DFT results

Within DFT (r2SCAN), monoclinic Sr2HgO2Cl2 (No. 12) (remark: doubtful: two programs disagree under PBEsol) is found to have a lattice parameter a of 11.92 angstrom.
Within DFT (r2SCAN), Mg2AlBiO6 (R3) (remark: doubtful) is found to have a harmonic mean of the directional hole effective masses of 1.936 m_0.
tetragonal Ti4IrZn3 (No. 123) (constrained to the Sc4IrZn3 lattice) was studied in r2SCAN+SOC, where its D(E) averaged from about 0.2 eV below to about 0.2 eV above E_F equals 0.886 states/eV per atom.
Pd2InGa (P4/mmm) was studied in DFT (r2SCAN), where its e-ph resistivity at 300 K (I ∥ ab) equals 16.03 μΩ·cm, its c-axis resistivity due to electron-phonon scattering at 300 K equals 17.58 μΩ·cm, its λ equals 0.679 and its electron mean free path at 300 K equals 5.981 nm.
cubic TiW (No. 227) was studied in DFT (LDA), where its E_f equals -0.1 eV/atom.
Ba2Zn2PSbF2 (P4mm) was studied in r2SCANh, where its V/N equals 22 Å3/atom.
YCuOSe (P4/nmm) (at 10 GPa) was studied in DFT (LDA), where its static k value equals 15.
Within DFT (r2SCAN), tetragonal CaMgAu2 (No. 123) (strained +1.2% in shear between [100] and [001]) is found to have a mean NN distance of 2.918 angstrom, a minimum distance from Au to its nearest neighbors of 2.852 angstrom and a longest center-to-vertex distance in the Au coordination polyhedron of 3.470 angstrom.
Within SevenNet-l3i5 (machine-learned potential), Y3Co2Ga (P4/mmm) (remark: without LO-TO splitting) is found to have an ω_max(Γ) of 189 1/cm.
orthorhombic Al3P2As (No. 44) was studied in B1WC, where its calculated energy band gap equals 2.2 eV.
orthorhombic CGe5Si2 (No. 25) was studied in DFT-PBEsol, where its E_f equals 0.2 eV/atom.
orthorhombic MgScInS4 (No. 74) was studied in DFT-PBEsol (remark: doubtful), where its static k value equals 15.
rhombohedral VSe2 (No. 166) (constrained to the TaSe2 lattice) was studied in r2SCAN+D3(BJ), where its D(E) averaged from about 0.2 eV below to about 0.2 eV above E_F equals 0.527 states/eV per atom, its ⟨v_F⟩ equals 1.656 10⁵ m/s, its degree of spin polarisation around E_F equals 84.91 % and its largest atomic spin magnetic moment equals 1.364 μ_B.
Ba2Sb2O7 (Imma) (on the lattice of Sr2Sb2O7) was studied in hybrid DFT (HSE06), where its mean NN distance equals 2.030 angstrom and its ⟨d_NN⟩ (Ba site, 8-fold coordination) equals 2.668 angstrom.
tetragonal CuAuGaBO4 (No. 82) was studied in DFT-PBEsol (remark: without LO-TO splitting), where its ω_max(Γ) equals 863 1/cm.
monoclinic Zn2HfO4 (No. 12) ((010)-plane biaxial strain: +1%) was studied in hybrid DFT (HSE06) (remark: without LO-TO splitting), where its ω_max(Γ) equals 725 1/cm.
hexagonal NaIrS2 (No. 194) was studied in DFT (r2SCAN), where its average electron effective mass equals 0.38 m_0.
monoclinic BiSbSTe2 (No. 8) (+2% uniaxial deformation along [010]) was studied in rVV10, where its V/N equals 32 Å3/atom.
Within HISS, La2O2Te (P-3m1) is found to have a calculated energy band gap of 2.2 eV.
Within DFT (r2SCAN), YAuS2 (R-3m) (remark: without LO-TO splitting) is found to have an ω_max(Γ) of 405 1/cm.
MgMnPt2 (Pmmm) was studied in DFT (LDA), where its magnetic moment per atom equals 0.0 μB per atom.
Within PBEsol+DMFT, CoPtF6 (R-3) (+1.6% biaxial strain in the (10-10) plane, other dimensions held) is found to have a long-time d-shell moment in the paramagnet (maximum over sites) of 2.931 μ_B and a largest instantaneous d-shell moment m_inst of 2.946 μ_B.
beta-Si3N4 (strained +3.38% in shear between [0001] and [11-20]) was studied in DFT (r2SCAN) (remark: without LO-TO splitting), where its ω_max(Γ) equals 1069 1/cm. Measurements on unstrained Si3N4 (P63/m) find a highest zone-centre phonon of 1047 cm⁻¹ (Raman).
Within DFT (r2SCAN), trigonal Cu2AlSi2 (No. 164) is found to have a D(E) averaged from about 0.2 eV below to about 0.2 eV above E_F of 0.333 states/eV per atom.
Within hybrid DFT (HSE06), tetragonal Mg2BeHgTe4 (No. 111) is found to have an E_f of -0.7 eV/atom.
hexagonal TeAsCl (No. 186) was studied in RPA@r2SCAN, where its E_f equals -0.3 eV/atom.
Within r2SCAN+D3(BJ)+SOC, orthorhombic Zr2Ti3VO2 (No. 44) (under uniaxial strain of -3.6% in the [010] direction, other dimensions fixed) is found to have a D(E) averaged from about 0.2 eV below to about 0.2 eV above E_F of 0.557 states/eV per atom, a strain energy of 17.72 meV per atom and a uniaxial stress (+ tensile, − compressive) of -11.50 GPa.
monoclinic TiCr5 (No. 12) ((010)-plane biaxial strain: -0.8%) was studied in hybrid DFT (HSE06) (remark: without LO-TO splitting), where its ω_max(Γ) equals 381 1/cm.
Within SevenNet-l3i5 (machine-learned potential), IrN2 (P21/c) (+2.4% uniaxial strain along [010]) is found to have a strain energy of 8.159 meV per atom and a uniaxial stress (+ tensile, − compressive) of 11.43 GPa.
Within r2SCAN+D3(BJ), trigonal CuZrSe2 (No. 164) is found to have a V/N of 19 Å3/atom.
tetragonal WNi3 (No. 139) was studied in DFT-PBEsol, where its elastic constant C13 equals 216.7 GPa, its elastic constant C33 equals 388.3 GPa, its elastic constant C44 equals 160.1 GPa, its Drude plasma energy ħω_p averaged over directions equals 4.257 eV, its Drude ħω_p (ab-plane component) equals 4.878 eV and its Drude ħω_p (c-axis component) equals 2.605 eV.
Within r2SCAN+D4, Mg2AgInS4 (I-42m) is found to have a harmonic mean of the directional hole effective masses of 0.637 m_0.